Bi2TiAlO6 [P4/mmm], at 1.5 GPa / PBEsol / electronic DOS in a window of about ±0.2 eV centered on the Fermi energy: 0.276 states/eV per atom
CdI2-type MgI2 [P-3m1], +2.25% shear strain between [1-100] and [11-20] / PBE+D3(BJ)+SOC / calculated bandgap energy: 3.06 eV
wurtzite zinc telluride / Stillinger-Weber (force field) / Voigt–Reuss–Hill shear modulus: 20.11 GPa / VRH Young's modulus: 53.36 GPa / elastic stiffness coefficient c11: 79.41 GPa / elastic stiffness coefficient c12: 38.49 GPa / elastic stiffness coefficient c13: 35.94 GPa / elastic stiffness coefficient c33: 81.82 GPa [measured: ZnTe (F-43m): shear modulus = 23 GPa (polycrystal, 298 K), Young's modulus = 61 GPa (literature aggregate value)]
copper gallium oxide (CuGaO₂) [Cmc2₁, no. 36], at 7.5 GPa / LDA / atomic volume: 10.6 Å³ per atom [measured: CuGaO2 (R-3m) at ambient pressure: volume = 11.32 Å³/atom (diffraction)]
CoFePt₆ [I4/mmm, no. 139] / MACE-MPA-0 (machine-learned potential) / Voigt–Reuss–Hill shear modulus: 96.21 GPa / VRH Young's modulus: 255.8 GPa / highest zone-center phonon frequency of the computed cell: 214.0 1/cm / Voigt-Reuss-Hill Poisson ratio ν_VRH: 0.329 / longitudinal sound speed in the polycrystalline material: 4.582 km/s / polycrystalline shear wave velocity: 2.312 km/s
Mo₃ReS₈ [Pmm2, no. 25], -1.5% uniaxial strain along [100] / PBE+D3(BJ) / longest Mo–X distance (X = first-shell neighbor): 2.445 Å / average Poisson strain: 0.337 %
Cu4Mn4PAs3 [Amm2], +2% biaxial strain in the (001) plane / AM05 (remark: not the ground state) / magnetization M: 1.00 Bohr magnetons per atom
TiMoSSe3 [P3m1], -3% biaxial strain in the (0001) plane, other dimensions held / GFN1-xTB (tight binding) (remark: doubtful: it relaxed to a cell whose proportions differ from the given one's by over 8%) / electronic DOS in a window of about ±0.4 eV centered on the Fermi energy: 0.443 states/eV per atom / strain energy: 16.41 meV/atom / average in-plane normal stress (+ tensile, − compressive): -5.054 GPa
IrNi₃GeSi₃ [Pm, no. 6] / PBEsol / average Ni-site bond length (10 nearest neighbors): 2.527 Å
barium aluminum tantalate (Ba₂AlTaO₆) [Fm3̄m, no. 225] / HSE06@PBE / calculated smallest valence-to-conduction band gap at the same k-point: 5.479 eV
TiNbN₂ [I4₁/amd, no. 141] / r2SCAN / E_f: -1.57 eV per atom
NbPtSe₄ [P2/m, no. 10], on the lattice of VPtSe4 / PBE+D3(BJ) / calculated bandgap energy: 0.00 eV
B2 AlIr [Pm3̄m, no. 221] / LAK / atomic volume: 13.5 Å³ per atom
zirconium silicon sulfide (ZrSiS) [P4/nmm, no. 129], at 6 GPa / CHGNet 0.3.0 (machine-learned potential) / atomic volume: 16.6 Å³ per atom [measured: ZrSiS (P4/nmm) at ambient pressure: volume = 16.86 Å³/atom (diffraction)]
TiC [Fm-3m], on the lattice of HfC / PBEsol (remark: without LO-TO splitting) / highest-frequency Γ mode without LO–TO splitting: 329 1/cm
HfZrMo₂C₄ [C2/m, no. 12], -0.8% biaxial strain in the (001) plane / PBEsol / lattice constant a: 10.43 Å / unit-cell parameter b: 3.128 Å / length of lattice vector c: 5.507 Å / mass density: 9.569 g/cm3 / average nearest-neighbor distance: 2.189 Å / shortest Mo–X distance (X in the first shell): 2.157 Å